Simulation summary

compound; space group; system; theory; result; measured
CuSn3O4; P4mm; at 6 GPa; rev-vdW-DF2; V/N 15 Å³/atom; -
antifluorite Be₂Si; -; -0.5% biaxial strain parallel to (001); DFT-LDA; V/N 12 Å³/atom; -
ZrVH4; R-3m; -; MACE-MPA-0 (machine-learned potential); lowest optical phonon frequency at Γ (imaginary shown as negative) 130.3 cm⁻¹; -
PtVGeSi; Pm; -; GGA-PBEsol; "d_min(Pt–first shell) 2.375 Å; maximum distance from Pt to its first-shell neighbors 3.260 Å"; -
ZrSnS2Se2; -; sheet; HSE03; computed smallest valence-to-conduction band gap at the same k-point 0.990 eV; -
indium(II) telluride; -; isolated sheet, -2% equibiaxial in-plane strain; DFT-LDA; "E_strain 6.479 meV atom⁻¹; mean normal membrane stress (tension positive) -1.384 N/m"; -
LaBiFe₂O₆; R3; -1.6% biaxial strain parallel to (0001); GGA-PBEsol; net spin moment 0.6 Bohr magnetons per atom; -
KB₂C₆; Amm2; +1% [010] uniaxial strain; GGA-PBE; "lattice parameter a 5.469 Å; length of lattice vector b 5.163 Å; unit cell dimension c 9.017 Å; ρ 1.732 g/cm3; ⟨dNN⟩ 1.641 Å; d_min(B–first shell) 1.523 Å"; -
SrTiO3; Amm2; -; GGA-PBEsol; V/N 12 Å³/atom; SrTiO3 (Pm-3m): volume = 11.91 Å³/atom (diffraction)
ordered PtCoSi₀.₅Sn₁.₅; Pm; -; GGA-PBEsol; mean first-shell distance ⟨R⟩ for the Sn site 2.748 Å; -
TaMo₂B₆; P6/mmm; -; SCAN; computed band gap Eg 0.0 eV; -
Lu2GaAlO6; R3; -; GGA-PBEsol; "ρ 8.108 g/cm3; ⟨dNN⟩ 1.989 Å; lattice parameter a 5.250 Å; unit cell dimension c 13.97 Å; avg. NN distance at the Lu site (6 neighbors) 2.191 Å"; -